Calculated properties

[revTPSS] HfZrW2Si2 (#189) (remark: doubtful: it includes the strain energy of another functional's geometry): formation energy = -0.59 eV per atom
[DFT-PBEsol] ScTiCu2 (#123), (001) biaxial strain, ε = -3.6%: strain normal to the (001) plane = 4.688 %
[MACE-MPA-0 (machine-learned potential)] Pd2AlSi2 (#164): formation energy = -0.42 eV per atom
[revPBE+D3(BJ)] AuTeI (#14): theoretical smallest direct gap = 0.877 eV [experiment: optical gap 0.9 eV (approximate value, spectral reflectance)]
[RPBE] PtNiSi (Pm): volume = 13.4 Å³ per atom
[DFT-PBE] MgCdZn3O5 (#160), (10-10) biaxial strain, ε = +3%: energy relative to the unstrained cell = 12.06 meV/atom, mean in-plane stress, positive in tension = 4.974 GPa
[rigid-ion Morse (force field)] GeSi3O8 (P321), P321 order with 12% unlike pairs: energy relative to the P3 order = 1.381 meV/atom
[PW91] Zr2FeBiTe2 (#115), (001) biaxial strain, ε = +3%: density of states within about 0.2 eV of the Fermi level = 0.726 states/eV per atom, spin polarisation near the Fermi level = -21.81 %, largest spin moment on one atom = 2.530 μB
[PET-OMAD-S (machine-learned potential)] Ga2AlSb3 (#119), +2.25% shear deformation between [110] and [001]: energy relative to the unstrained cell = 1.649 meV/atom, shear stress = 0.810 GPa
[GFN1-xTB (tight binding)] W3NbS7Se (#156), (0001) biaxial strain, ε = +2%: volume = 17.7 Å³ per atom
[WC] BiScO3 (#156): theoretical smallest direct gap = 1.339 eV
[MACE-MPA-0+D3(BJ) (machine-learned potential)] AlB5N6 (#155): volume = 9.3 Å³ per atom
[DFT (LDA)] Mn2P2O7 (#14), (001) biaxial strain, ε = +1.6% (remark: not the ground state): lattice constant a = 4.576 Å, lattice constant b = 10.28 Å, lattice constant c = 5.198 Å, density = 3.886 g/cm³, mean distance to the nearest neighbour = 1.632 Å, shortest distance from Mn to its first shell of neighbours = 2.076 Å [experiment: unstrained Mn2P2O7 (C2/m): density 3.707 g/cm³ (298 K)]
[DFT-PBE] HfSe2, free-standing 2D crystal: ionization potential = 5.58 eV
[AM05] NbN (#225): volume = 10.7 Å³ per atom [experiment: volume 10.50 Å³/atom (diffraction)]
[PET-OMat-S (machine-learned potential)] Mn3WP2As2 (#6): lowest optical phonon at the zone centre (negative if imaginary) = 127.5 cm⁻¹
[DFT-r2SCAN] MnPdAs2O7 (#15): net magnetic moment = 0.00 μB per atom
[DFT (LDA)] TiSi2-type RuAl2, uniaxial [100] strain of +2%, laterally clamped (remark: doubtful: the gap is so narrow that the bands may be crossed or inverted): theoretical smallest direct gap = 1.170 eV
[PET-OMat-S (machine-learned potential)] Ni2ZnC (#225) (remark: doubtful: the cell is unstable against strain in DFT): elastic constant C11 = 162.3 GPa, elastic constant C12 = 182.4 GPa, elastic constant C44 = -246.6 GPa
[MACE-MPA-0 (machine-learned potential)] Fe4Co3Ni (P4/mmm): volume = 11.7 Å³ per atom
[DFT-PBE] MgZnF4 (#65), uniaxial [010] strain of +1.6%, laterally clamped: energy relative to the unstrained cell = 1.511 meV/atom, uniaxial stress, positive in tension = 2.689 GPa
[DFT-HSE06] alpha-quartz SiO2: theoretical smallest direct gap = 8.155 eV [experiment: SiO2 (P42/mnm): optical gap 8.75 eV (single crystal, 290 K, optical absorption threshold)]
[DFT (LDA)] rhombohedral Bi, P = 3 GPa (remark: doubtful): density of states within about 0.2 eV of the Fermi level = 0.067 states/eV per atom
[DFT-PBEsol] TaWMo2Si8 (#35): volume = 13.6 Å³ per atom